Computed values

We ran SevenNet-0 (machine-learned potential) on Lu2Zr2S7 in Fd-3m, No. 227 (in the La2Zr2S7 lattice) and found that its bulk modulus B is 56 GPa.
We ran PBEsol on Os4Rh5 in I4/mmm, No. 139 (in the Os4Pt5 lattice) and found that its bulk modulus B is 248 GPa.
When K3NbSe2Te2 in Fmm2, No. 42 is calculated with PET-OMat-S (machine-learned potential), the bulk modulus B is 13 GPa.
When AuCu3-type LaSn3 is calculated with r2SCAN, the bulk modulus B is 60 GPa. In experiments on it, the bulk modulus is 51.5 GPa (295 K, from elastic constants of the neutron phonon dispersion).
We ran SevenNet-0 (machine-learned potential) on CaBi2TiO6 in R3, No. 146 and found that its bulk modulus B is 73 GPa.
We ran PBEsol on Co2Pd2Mn in I4mm and found that its bulk modulus B is 185 GPa.
We ran PBEsol on CsScSSe in R3m, No. 160 and found that its bulk modulus B is 47 GPa.
We ran r2SCAN on ZrHfSi in I4/mmm, No. 139 and found that its bulk modulus B is 131 GPa.